First-principles data

At the DFT-r2SCAN level, La₂Rh₅Ga₂Sn in P4/mbm shows a formation energy per atom of -0.79 eV per atom.
According to DFT-r2SCAN, BaSrMo₂O₈ in I4̄m2 has a formation energy per atom of -2.72 eV per atom.
At the DFT-r2SCAN level, LaBiSnO6 in P-31c shows a formation energy per atom of -2.05 eV per atom.
According to DFT-r2SCAN, Cs₃K(NO₃)₂ in P3̄m1 has a formation energy per atom of -1.05 eV per atom.
According to DFT-r2SCAN, CoPt3 in Imm2 has a formation energy per atom of -0.04 eV per atom.
At the DFT-r2SCAN level, Ti6AuIn in Pm-3 shows a formation energy per atom of -0.28 eV per atom.
According to DFT-r2SCAN, HfCoZn₂ in Pmmn has a formation energy per atom of -0.19 eV per atom.
According to DFT-r2SCAN, Gd₅Rh₃ in P6₃/mcm has a formation energy per atom of -0.64 eV per atom.
According to DFT-r2SCAN, Au₄ZnBi in P4/mmm has a formation energy per atom of 0.00 eV per atom.
At the DFT-r2SCAN level, Mg₁₇GaAl₁₁ in Cm shows a formation energy per atom of -0.03 eV per atom.
According to DFT-r2SCAN, TaNbV₂Ni₂ in Amm2 has a formation energy per atom of -0.19 eV per atom.
According to DFT-r2SCAN, CsRhTiS₃ in P2₁/m has a formation energy per atom of -1.24 eV per atom.
According to r²SCAN+U, CoRuF₆ in R3̄ has a formation energy per atom of -2.14 eV per atom.
In the lab, LiHg (Pm-3m) shows a formation enthalpy of -87 kJ/mol, or -0.451 eV/atom (291 K, thermochemical data quoted from Bichowsky and Rossini). According to DFT-r2SCAN, CsCl-type LiHg in Pm3̄m has a formation energy per atom of -0.38 eV per atom.
At the r²SCAN+rVV10 level, TbAl₃Cl₁₂ in P3₁12 shows a formation energy per atom of -2.03 eV per atom.
At the DFT-r2SCAN level, Y₂RhAgC in P4/mmm shows a formation energy per atom of -0.53 eV per atom.